Simulation summary

V3Ru2 (P4/mmm), -2% biaxial strain in the (110) plane | MVS | average DOS within approximately ±0.2 eV of the Fermi level 1.042 states/eV per atom
W5Rh (P4/mmm) | HSEsol | wavenumber of the lowest-lying optical phonon at the Brillouin zone centre (negative if imaginary) 93.58 cm⁻¹
TaNi4 (R-3m) | LDA (remark: doubtful: it includes the strain energy of another functional's geometry) | formation energy per atom 0.18 eV per atom
La3Ni2N6 (I4/mmm), external pressure of 6 GPa | MS-B86bl (remark: doubtful: the average over energy may be far from the value at the Fermi level itself, and can even change the other way) | average DOS within approximately ±0.4 eV of the Fermi level 0.503 states/eV per atom
AlB4P3As2 (R3m) | sX-LDA | calculated energy gap 0.56 eV
Au2SnSb (P4/mmm) | SevenNet-l3i5 (machine-learned potential) | elastic stiffness c44 6.84 GPa | VRH Poisson's ratio 0.423
Sc3ZnC (Cmcm) | vdW-DF2 (remark: doubtful: it includes the strain energy of another functional's geometry) | formation energy per atom -0.47 eV per atom
PbZn4S2Te3 (Cm), fixed CdZn4S2Te3 cell | r2SCAN | hole effective mass (harmonic mean over directions) 0.943 m_0
C18H10Cl2O2S2 (P-1), external pressure of 0.5 GPa | r2SCAN+D3(BJ) (remark: doubtful) | hole effective mass (harmonic mean over directions) 4.948 m_0
LuCu6N8 (Fm-3m) | SCAN | calculated energy gap 0.00 eV
SnHg3Se4 (I-42m) | MACE-MPA-0 (machine-learned potential) (remark: without LO-TO splitting) | highest-frequency Γ mode without LO–TO splitting 130 cm⁻¹
W6TeS3 (Amm2) | HSE06 | average DOS within approximately ±0.2 eV of the Fermi level 0.547 states/eV per atom
Sr3Cr2O8 (R-3m), -0.75% uniaxial deformation along [0001] | r2SCAN | average DOS within approximately ±0.4 eV of the Fermi level 0.381 states/eV per atom | spin polarisation near the Fermi level 100 % | largest local spin magnetic moment μ_spin 1.002 μB | energy relative to the unstrained structure 0.441 meV per atom | uniaxial stress σ (positive in tension) -1.241 GPa
SrCuSF (P4/nmm) | OFR2 | cell volume per atom 16.4 A^3/atom; vs lab value: volume 16.94 Å³/atom (diffraction)
InYAl2N4 (P3m1) | evGW@r2SCAN | calculated smallest direct gap 2.657 eV
Fe6Mg2SnPb3 (Imm2), external pressure of 9 GPa | HSE06 | magnetic moment 1.30 μ_B/atom
Mg3V2Se8 (R-3m) | optB86b-vdW (remark: doubtful: the gap is so narrow that the bands may be inverted) | conduction-band effective mass 0.90 m_0
HfW3N2 (P4mm) | HSE06 | wavenumber of the lowest-lying optical phonon at the Brillouin zone centre (negative if imaginary) 113.2 cm⁻¹
LaScAl2O6 (P4/mmm), external pressure of 6 GPa | LDA | calculated energy gap 1.93 eV
Y3ScO6 (R-3), at 4 GPa | HSE06 | cell volume per atom 13.7 A^3/atom
Fe4Pt3Mn (Pmmm) | PBEsol | average DOS within approximately ±0.2 eV of the Fermi level 0.998 states/eV per atom | spin polarisation near the Fermi level -23.62 % | isotropic shear modulus μ (Hill approximation) 72.73 GPa | modulus of elasticity (Hill average) 192.1 GPa | largest local spin magnetic moment μ_spin 3.051 μB | VRH Poisson's ratio 0.320
Y4S3O4 (Amm2), external pressure of 3 GPa | PBEsol | hole effective mass (harmonic mean over directions) 0.884 m_0
C8H7BrO2 (P-1) | LDA (remark: doubtful) | conduction-band effective mass 6.44 m_0
C3H8ClNO4 (P2_1/c), external pressure of 2 GPa | HSE06+D3 | unit-cell parameter a 7.910 Å | b 7.678 Å | lattice parameter c 9.417 Å | density ρ 1.860 g/cm^3 | mean nearest-neighbour distance 1.168 Å | minimum distance from N to its nearest neighbors 1.023 Å; vs lab value: C3H8ClNO4 (P21/c): a = 8.1, b = 8.269, c = 9.997 Å (single crystal, 293 K, single-crystal X-ray diffraction, on the paper's own axes)